Task: estimate the LAK result for SnSeTe in P6₃mc (under 1.5 GPa pressure).
Answer: calculated band gap 0.0 eV

Experiment gives unstrained CdS (sphalerite, F-43m) a band gap of 2.42 eV (298 K).
Q: What does GW (G0W0@LDA) give for zinc-blende CdS (under uniaxial strain of +1.5% in the [111] direction)?
A: The calculated band gap is 2.0 eV.

Q: What does GGA-PBE give for RuNi in P-3m1?
A: The calculated band gap is 0.0 eV.

Q: What does GGA-PBE give for rhombohedral BiAlO₃ in R3c?
A: The calculated band gap is 2.6 eV.

Measurements on unstrained La2O3 (P-3m1) find a band gap of 5.5 eV (optical edge).
Task: estimate the HSE06 result for hexagonal La₂O₃ (-0.8% isotropic strain within the (0001) plane).
Answer: calculated band gap 5.3 eV

Task: estimate the GGA-PBEsol result for ordered InAs₀.₂₅Sb₀.₇₅ in Amm2.
Answer: calculated band gap 0.0 eV

Task: estimate the HSE06@PBE result for a 2D sheet of Sb₂SeTe₂.
Answer: calculated band gap 1.1 eV

Q: What does GGA-PBE give for LiLaSb2 in P4/nmm (-0.75% biaxial strain in the (001) plane)?
A: The calculated band gap is 0.0 eV.